LuCuNO in #123 | r²SCAN (remark: without LO-TO splitting) | ω_max(Γ): 583 1/cm
InAl4P3As2 in Imm2, -3.6% biaxial strain in the (001) plane, other dimensions held | GFN1-xTB (tight binding) (remark: without LO-TO splitting) | ω_max(Γ): 474 1/cm
Zn3WN4 in I-42m | HSE (remark: without LO-TO splitting) | ω_max(Γ): 916 1/cm
Al5N2As2Sb in R3m | PET-OMAD-S (machine-learned potential) (remark: without LO-TO splitting) | ω_max(Γ): 687 1/cm
KNaS in #129 | PET-OMat-S+D3(BJ) (machine-learned potential) (remark: without LO-TO splitting) | ω_max(Γ): 210 1/cm
V₄GaSnC₂ in #187, lattice parameters set to V₄GaGeC₂ values | PET-OMat-S (machine-learned potential) (remark: without LO-TO splitting) | ω_max(Γ): 705 1/cm
Ta₂CuAl₃ in #166 | EAM (force field) (remark: doubtful: it relaxed to a cell whose proportions differ from the given one's by over 8%; without LO-TO splitting) | ω_max(Γ): 443 1/cm
ScGaAl2N4 in P3m1 | r²SCAN (remark: without LO-TO splitting) | ω_max(Γ): 787 1/cm
TiRh₂Al in #225 | GGA-PBEsol (remark: without LO-TO splitting) | ω_max(Γ): 308 1/cm
epsilon-dititanium nitride, uniaxial strain ε = -0.75% along [110] | GFN1-xTB (tight binding) (remark: without LO-TO splitting) | ω_max(Γ): 370 1/cm
B3 beryllium selenide, under biaxial strain of +1% in the (001) plane, other dimensions fixed | LDA (remark: without LO-TO splitting) | ω_max(Γ): 508 1/cm; vs observed: BeSe (F-43m): highest zone-centre phonon 501 cm⁻¹ (film, Raman scattering)
InB3N3As in P3m1 | r²SCAN (remark: without LO-TO splitting) | ω_max(Γ): 1467 1/cm
In₂SiSTe₂ in #156 | HSE (remark: without LO-TO splitting) | ω_max(Γ): 288 1/cm
Ag3SO4F in P-43m, -3% uniaxial strain along [110], other dimensions held | r²SCAN (remark: without LO-TO splitting) | ω_max(Γ): 1076 1/cm
HfNb₃Zn₄ in #139 | r²SCAN (remark: without LO-TO splitting) | ω_max(Γ): 251 1/cm
In2SnF4 in I4/mmm | vdW-DF2 (remark: without LO-TO splitting) | ω_max(Γ): 305 1/cm